Compound & Symmetry & Method & V/N [A^3/atom] & expt. \\
\hline
GeOS & I212121 & r2SCAN & 20.1 & - \\
GaNi₁₄As & P4/mmm, tetragonal & r2SCAN & 10.8 & - \\
Al₄NiNaAs₂ & R3̄m, rhombohedral & r2SCAN & 18.8 & - \\
AuY₈P₃S₄ & R3̄m, rhombohedral & r2SCAN & 22.4 & - \\
V₄BaO₉ & P4/n, tetragonal & r2SCAN+U & 14.7 & V4BaO9 (P2/c): volume = 11.67 Å³/atom (150 K, diffraction) \\
Sc6Se3S4 & R3 & revTPSS & 19.7 & - \\
BiSnNb₆ & Pm3̄, cubic & r2SCAN & 18.9 & - \\
CaN₄ & Pnma, orthorhombic & PBEsol & 12.1 & - \\
RhBi2 & Fm-3m & r2SCAN+D3 & 24.4 & RhBi2 (P21/c): volume = 24.14 Å³/atom (diffraction) \\
Os₂MoMg & Fm3̄m, cubic & r2SCAN+rVV10 & 14.6 & - \\
Y₂LaSr₂Se₄I₂ & P3m1, trigonal & r2SCAN+rVV10 & 30.3 & - \\
V₃TlO₉ & C2/m, monoclinic & r2SCAN+rVV10 & 12.0 & - \\
Ni₄Fe₅Si₁₈ & I4/mmm, tetragonal & r2SCAN & 12.7 & - \\
Tl₃Ba₅ & P6₃/mcm, hexagonal & PBEsol & 42.0 & - \\
Ru2B & P63/mmc & r2SCAN & 11.3 & - \\
SrRhSi3 & I4mm & r2SCAN & 18.1 & - \\
AlK₅O₄ & Pbca, orthorhombic & r2SCAN & 17.8 & - \\
GaZnNi₃Ge & P6̄m2, hexagonal & r2SCAN & 13.8 & - \\
CrZrNdB₆ & Pbam, orthorhombic & r2SCAN & 10.4 & - \\
La4Al3 & P6/mmm & r2SCAN & 27.8 & - \\
VHgAg₃O₄ & P1, triclinic & r2SCAN & 15.4 & - \\
NaTiO(AsO4) & P21/c & HSE06+D3 & 11.7 & - \\
Al₆Cu₃Co & P3̄m1, trigonal & r2SCAN & 14.2 & - \\
AgTlI₂ & I4/mcm, tetragonal & r2SCAN+rVV10 & 33.1 & volume = 33.30 Å³/atom (diffraction) \\